Simulation summary

Calculations on Li3As (lithium arsenide) [P63/mmc, #194] with MACE-MPA-0 (machine-learned potential) yield an average volume per atom of 16.3 A^3/atom. Experimentally, it has a volume of 16.27 Å³/atom (diffraction).

With MACE-MPA-0 (machine-learned potential), we obtain for SnGe3Si2N8 [Pm, #6] an average volume per atom of 12.5 A^3/atom.

With EAM (force field), we obtain for FeCo6Pt7 [P4/mmm] an average volume per atom of 12.9 A^3/atom.

Calculations on InGaSb2 (indium gallium antimonide) [Cm, #8] ((100) in-plane biaxial strain of -1.2%) with GGA-PBEsol yield an average volume per atom of 31.0 A^3/atom.

Calculations on cubic perovskite BiAlO3 [Pm-3m] (started as Pm-3m) with MACE-MPA-0 (machine-learned potential) yield an average volume per atom of 11.0 A^3/atom.

With GGA-PBEsol, we obtain for HfZrGe2S8 [P2, #3] (remark: doubtful: it relaxed to a cell whose proportions differ from the given one's by over 8%) an average volume per atom of 23.2 A^3/atom.

Calculations on Ta2SiGe [Immm, #71] with AM05 yield an average volume per atom of 15.8 A^3/atom.

With WC, we obtain for CsCl-type AgLi [Pm-3m] an average volume per atom of 15.1 A^3/atom. As measured, it has a volume of 15.90 Å³/atom (diffraction).

Calculations on BaSrZr2O6 [Imm2] (+1.2% uniaxial strain along [001]) with r²SCAN yield an average volume per atom of 14.5 A^3/atom.

With PBE+D3(BJ), we obtain for NbReS2Te2 [P-6m2, #187] (at a pressure of 4 GPa) an average volume per atom of 19.7 A^3/atom.

Calculations on Au3Ag2Sn intermetallic [C2/m, #12] ((001) in-plane biaxial strain of -2.4%) with MACE-MPA-0 (machine-learned potential) yield an average volume per atom of 18.8 A^3/atom.

Calculations on YTlBr4 (yttrium thallium bromide) [Cmmm, #65] with GGA-PBEsol yield an average volume per atom of 37.6 A^3/atom.

Calculations on Sr2Ti2O5Te [I422] (at 2 GPa) with GGA-PBEsol yield an average volume per atom of 14.6 A^3/atom.

Calculations on WReS2Se2 [Pm, #6] ((001) in-plane biaxial strain of +1.5%) with PBE+D3(BJ) yield an average volume per atom of 18.7 A^3/atom.

Calculations on Ba2RuNbO6 (barium ruthenium niobium oxide) [P4/mmm, #123] ((110) in-plane biaxial strain of +1.6%) with MACE-MPA-0 (machine-learned potential) yield an average volume per atom of 14.3 A^3/atom.

Calculations on Li6F5Br [P2/m, #10] (at a pressure of 4 GPa) with PET-OMAD-S (machine-learned potential) yield an average volume per atom of 9.9 A^3/atom.